Calculated properties

## modified-fluorite ruthenium(IV) oxide
MS2 results
atomic volume: 9.4 Å³/atom
experimental value: RuO2 (P42/mnm): volume = 10.45 Å³/atom (diffraction)

## K$_3$GdF$_6$ (space group P2$_1$/c)
r²SCAN+rVV10 results
remark: without LO-TO splitting
top zone-centre optical mode: 465 cm⁻¹

## chalcopyrite silver indium telluride
r²SCAN results
E$_f$: -0.37 eV atom⁻¹
experimental value: formation enthalpy = -115 kJ/mol (at 298 K, by electromotive force measurements)

## gaspéite (nickel(II) carbonate)
optB88-vdW results
remark: in its own antiferromagnetic order
magnetization M: 0.00 Bohr magnetons per atom

## zircon-type ZrSiO$_4$
optB88-vdW results
E$_f$: -3.39 eV atom⁻¹
experimental value: formation enthalpy = -2033.4 kJ/mol (zircon)

## epsilon-FeSi (space group P213)
PBE0 results
unit cell dimension a: 4.495 Å
experimental value: a = 4.489 Å (cubic)

## In$_2$Te$_3$ (diindium tritelluride) (space group Imm2)
LDA results
atomic volume: 33.7 Å³/atom
experimental value: In2Te3 (F-43m): volume = 35.18 Å³/atom (diffraction)

## LaSbS$_2$Br$_2$ (space group P2$_1$/c), using the r2SCAN-rVV10 relaxed structure
PBEsol-1/2 results
calculated band-gap energy: 3.15 eV